First-principles data

Crystal, Space group, Case, Method, Remark, Result, expt.
BeZn3S2Se2, Cmm2, -, GLLB-SC, -, harmonic mean of the directional hole effective masses 0.451 m₀, -
SiO2, C2, "under uniaxial strain of +1.5% in the [100] direction, other dimensions fixed", r2SCAN+D4, -, computed band gap 6.5 eV, "unstrained SiO2 (quartz, P3121): band gap 9.0 eV (approximate)"
o-MAX TiMo2AlC2, -, -, PET-MAD-S 1.6 (machine-learned potential), -, G_VRH 106.9 GPa; Young's modulus E in the Hill approximation 268.9 GPa; C11 309.4 GPa; C12 95.03 GPa; C13 139.4 GPa; C33 297.5 GPa, -
GeS2, I-42d, +1.2% (110) biaxial strain, MACE-MPA-0 (machine-learned potential), -, cell volume per atom 26 Å3/atom, unstrained GeS2 (I-42d): volume 22.88 Å³/atom (diffraction)
Sc2HfZrN2O4, C2, -, MS1, -, harmonic mean of the directional hole effective masses 0.979 m₀, -
Ti6Al2O, P-3m1, -, MACE-MPA-0 (machine-learned potential), -, min. optical phonon freq. at Γ (imag. as negative) 112.3 cm-1, -
intermetallic LaSc2Ga3, P4/mmm, -, DFT (PBEsol), without LO-TO splitting, highest Γ-point phonon frequency 228 cm-1, -
intermetallic BaMgPt2Zn, I-4m2, -, DFT (PBEsol), without LO-TO splitting, highest Γ-point phonon frequency 277 cm-1, -